Simulation summary

DFT-PBE predicts that ordered Ba0.5Sr0.5FI (space group Imma, #74) has a mean distance from Sr to its 4 nearest neighbours of 2.512 Å.

DFT-PBEsol gives a (100)-oriented surface of tetragonal SrTiO3 (space group I4/mcm, #140) (film 11.1 angstroms in thickness) an electron affinity of 3.76 eV. Experiment gives SrTiO3 (perovskite, Pm-3m) an electron affinity of 4.1 eV (single crystal).

DFT-PBE predicts that a (110)-oriented surface of CsCl-type LaZn (film 8.0 angstroms in thickness) has a work function of 3.14 eV.

r²SCAN+D4 predicts that a two-dimensional structure of BiSbTe3 (space group R3m, #160) (2L) (remark: doubtful) has an ionization energy of 4.96 eV.

DFT-PBE gives ordered In0.25Ga0.75Te (space group I-42m, #121) a highest zone-centre vibration of the computed cell of 196.1 cm⁻¹.

LDA (VWN) gives a (001)-oriented surface of bcc Ta (film 4.9 angstroms in thickness) (remark: doubtful: it includes the strain energy of another functional's geometry) a surface energy of 2.81 J/m2. As measured, Ta (Im-3m) has a mean surface energy of 2.5 J/m² (at the melting point).

rev-vdW-DF2 gives CrReO6 (space group P21/m) an energy of formation of -1.58 eV/atom.

DFT-PBEsol gives MgInAlO4 (space group R3m) a bulk modulus of 167 GPa.

DFT-PBE predicts that a neutral B interstitial in pyrite-type SiP2 (space group Pa-3) (24-atom cell, P-rich) (remark: doubtful: it includes the strain energy of another functional's geometry) has a defect formation energy of 1.51 eV.

DFT-PBEsol gives a neutral Cd-site vacancy in ordered CdTe0.5Se0.5 (space group C222, #21) (biaxially strained by -3.6% in the (110) plane ({100} in cubic notation), cell of 32 atoms) a mean outward shift of the defect site's first shell of neighbours of -0.315 Å and a largest shift of a host atom of 0.436 Å.

DFT-PBE gives the (100) surface of ZrTiO4 (space group C2) (7.3 Å film) an electron affinity of 4.53 eV.

MACE-MPA-0 (machine-learned potential) gives ScGaInAlO6 (space group Cm) a transverse speed of sound in a polycrystal of 3.683 km/s and an elastic Debye temperature of 532.2 K.

DFT-PBE predicts that a (001)-oriented surface of KCl (film 9.4 angstroms in thickness) has an electron affinity of 1.22 eV. When KCl (Fm-3m) is measured, the electron affinity is 0.4 eV.

PBE+D3(BJ) gives a two-dimensional structure of CuScAsCl (space group R3m, #160) (1L) (remark: doubtful) a work function of 3.74 eV.

DFT-PBEsol gives O at the C position (site 2 of 3) in Hf2Ta3C5 (space group R-3m, #166) (doped with 20% oxygen) a density of states within about 0.4 eV of the Fermi level of 0.349 states/eV per atom.

DFT-PBE predicts that YSc3AlGaN6 (space group C2, #5) has a mean distance from Sc to its 6 nearest neighbours of 2.262 Å and a mean distance from Al to its 6 nearest neighbours of 2.175 Å.